In the lab, unstrained CaAg2Ge2 (I4/mmm) shows a = 4.33, c = 10.93 Å (diffraction). Calculations on CaAg₂Ge₂ (space group I4/mmm) (biaxial ε_∥ = +4.5%, (001) plane) with r2SCAN yield a length of lattice vector a of 4.513 Å, a cell length c of 10.46 Å, a density ρ of 6.251 g/cm^3, an average nearest-neighbor distance of 2.711 Å, a shortest Ca–neighbor distance in the first coordination shell of 3.411 Å and a longest Ca bond length in the first coordination shell of 3.454 Å.
Calculations on CrV₂WN₄ (space group P-6m2) with r2SCAN yield a length of lattice vector a of 2.775 Å, a cell length c of 10.67 Å, a density ρ of 9.185 g/cm^3, an average nearest-neighbor distance of 2.074 Å, a shortest V–neighbor distance in the first coordination shell of 2.049 Å and a longest V bond length in the first coordination shell of 2.105 Å.
Calculations on Zn2SnGeN4 (space group Pmn21) (+1.5% biaxial strain in the (010) plane) with HSE06 yield a length of lattice vector a of 6.581 Å, a b lattice parameter of 5.660 Å, a cell length c of 5.413 Å, a density ρ of 6.228 g/cm^3, an average nearest-neighbor distance of 1.939 Å and a shortest Zn–neighbor distance in the first coordination shell of 2.043 Å.
With r2SCAN, we obtain for Cd₂Zn₅Te₇ (space group R3m) (biaxial ε_∥ = -0.5%, (0001) plane) a length of lattice vector a of 4.381 Å, a cell length c of 76.28 Å, a density ρ of 5.677 g/cm^3, an average nearest-neighbor distance of 2.667 Å, a shortest Te–neighbor distance in the first coordination shell of 2.636 Å and a longest Te bond length in the first coordination shell of 2.822 Å.
With PBEsol, we obtain for Mn3Co4Si (space group I4/mmm) a length of lattice vector a of 3.951 Å, a cell length c of 11.20 Å, a density ρ of 8.145 g/cm^3 and an average nearest-neighbor distance of 2.414 Å.
Measurements on unstrained RhIn (CsCl type (B2), Pm-3m) find a = 3.2 Å. Calculations on CsCl-type RhIn (space group Pm-3m) (+1.5% uniaxial strain along [111]) with r2SCAN yield a length of lattice vector a of 3.216 Å, a density ρ of 10.87 g/cm^3, an average nearest-neighbor distance of 2.773 Å, a shortest Rh–neighbor distance in the first coordination shell of 2.773 Å, a longest Rh bond length in the first coordination shell of 2.821 Å and a mean lateral strain ε_lat of -0.439 %.
Measurements on NiGe2 (Cmce) find a = 10.83, b = 5.763, c = 5.762 Å (on the paper's own axes). With r2SCAN, we obtain for NiGe2 (space group Cmce) (+1% biaxial strain in the (010) plane) a length of lattice vector a of 10.94 Å, a b lattice parameter of 5.697 Å, a cell length c of 5.781 Å, a density ρ of 7.518 g/cm^3, an average nearest-neighbor distance of 2.495 Å and a shortest Ge–neighbor distance in the first coordination shell of 2.490 Å.
Calculations on Co₃Zn (space group R-3m) with PBEsol yield a length of lattice vector a of 2.500 Å, a cell length c of 24.30 Å, a density ρ of 9.174 g/cm^3 and an average nearest-neighbor distance of 2.437 Å.